When Al₄InP₃Se₃ (Pmm2, orthorhombic) is calculated with PBEsol, the transverse speed of sound in a polycrystal is 2.714 km/s and the elastic Debye temperature is 315.2 K. When ZrNiCuSi₂ (zirconium nickel copper silicide) (I4̄m2, tetragonal) is calculated with TM, the volume is 13.7 Å³ per atom. When Y₂CSe (P6₃/mmc, hexagonal) is calculated with PET-OMAD-S (machine-learned potential), the lowest optical phonon at the zone centre (negative if imaginary) is 68.56 cm⁻¹. We ran r²SCAN+D3(BJ) on AsSeCl (P2₁/m, monoclinic) and found that its highest zone-centre vibration of the computed cell is 275.1 cm⁻¹. We ran HISS on K₂CrH₅ (potassium chromium hydride) (P4/mmm, tetragonal) (remark: not the ground state) and found that its net magnetic moment is 0.38 μB per atom. When InPS₄ (I4̄, tetragonal) (under uniaxial strain of +0.5% in the [001] direction) is calculated with PBEsol on HSE06 bands+SOC, the electron mobility at 300 K (mean over directions) is 58.09 cm²/(V s), the electron mobility at 300 K (along the stress) is 47.87 cm²/(V s), the electron mobility at 300 K (across the stress, on average) is 63.20 cm²/(V s), the hole mobility at 300 K (mean over directions) is 19.39 cm²/(V s), the hole mobility at 300 K (along the stress) is 22.24 cm²/(V s) and the hole mobility at 300 K (across the stress, on average) is 17.97 cm²/(V s). When PbMg2ZnSe4 (Pm) (on the lattice of PbCd2ZnSe4) is calculated with PET-MAD-S 1.6 (machine-learned potential), the lowest optical phonon at the zone centre (negative if imaginary) is 33.89 cm⁻¹. When Nb2Pd3 (Immm) is calculated with MACE-MPA-0 (machine-learned potential), the volume is 16.1 Å³ per atom. When the Mg-Ag-In-Al compound MgAgInAl (Cm, monoclinic) (with the lattice vectors of MgAgInGa) is calculated with r2SCAN, the density of states within about 0.2 eV of the Fermi level is 0.256 states/eV per atom, the mean Fermi velocity is 10.47 10⁵ m/s, the Drude plasma energy (mean over directions) is 6.352 eV and the resistivity times mean free path, ρλ (mean over directions) is 14.12 10⁻¹⁶ Ω m². We ran PBEsol on Pb₂Zn₂S₃Te (R3m, rhombohedral) (remark: without LO-TO splitting) and found that its highest zone-center phonon frequency is 308 cm⁻¹. We ran PET-OMAD-S (machine-learned potential) on Sc2RuPt (P4/mmm) and found that its volume is 16.5 Å³ per atom. When LaRu₂Si₂N (I4/mmm, tetragonal) (under uniaxial strain of +3% in the [110] direction) is calculated with LDA, the density of states within about 0.2 eV of the Fermi level is 0.262 states/eV per atom, the energy relative to the unstrained cell is 7.467 meV/atom and the uniaxial stress, positive in tension is 5.297 GPa. We ran PBEsol on RuAl2 (Fddd) (+1.5% uniaxial strain along [010]) (remark: doubtful: the gap is so narrow that the bands may be crossed or inverted) and found that its theoretical smallest direct gap is 1.211 eV. We ran HSE06 on Ba₂TiPtO₆ (barium titanium platinum oxide) (Fm3̄m, cubic) and found that its theoretical band gap is 2.46 eV. When In2Ga2AlAs5 (I-4m2) (-1.6% biaxial strain in the (001) plane) is calculated with r2SCAN, the volume is 24.5 Å³ per atom. When SrTiP₂O₈ (C2/m, monoclinic) is calculated with PBEsol, the volume is 12.9 Å³ per atom. Experiment gives SrTiP2O8 (C2/c) a volume of 12.90 Å³/atom (293 K, diffraction). We ran DD-r²SCANH on 2H-molybdenum(IV) telluride (under uniaxial strain of -0.5% in the [0001] direction) and found that its theoretical smallest direct gap is 1.330 eV. In experiments on unstrained MoTe2 (P63/mmc), the smallest direct gap is 1.06 eV (spectroscopic ellipsometry). When Ga₅N₂As₃ (Imm2, orthorhombic) is calculated with PET-OMAD-S (machine-learned potential), the volume is 17.4 Å³ per atom. When the Ir-Cu-Pd compound Ir₄CuPd₅ (P2/m, monoclinic) is calculated with PET-MAD-S 1.6 (machine-learned potential), the formation energy is 0.00 eV per atom. When Ca₆HfSe₂S₆ (Fm3̄m, cubic) is calculated with MACE-MPA-0 (machine-learned potential), the shear modulus (Hill average) is 31.64 GPa, the Young's modulus (Hill average) is 78.22 GPa, the elastic constant C11 is 103.6 GPa, the elastic constant C12 is 22.29 GPa, the elastic constant C44 is 26.75 GPa and the highest zone-centre vibration of the computed cell is 286.7 cm⁻¹. We ran MS2 on Ti₄N₃ (titanium nitride) (I4/mmm, tetragonal) (remark: doubtful: it includes the strain energy of another functional's geometry) and found that its formation energy is -1.65 eV per atom. When Cs₅CuSb₂ (cesium copper antimonide) (R3̄m, rhombohedral) is calculated with r²SCAN+D3(BJ)-ATM, the mean electronic relative permittivity is 6.295 and the long-wavelength refractive index (mean over directions) is 2.509. We ran mBEEF on NiAl3 (Cmcm) (remark: doubtful: it relaxed to a cell whose proportions differ from the given one's by over 8%) and found that its density of states within about 0.2 eV of the Fermi level is 0.231 states/eV per atom. We ran r2SCAN on the Ag-Ta-W-Mo compound AgTaW₂Mo₄ (P4/mmm, tetragonal) and found that its resistivity at 300 K is 24.8 μΩ cm.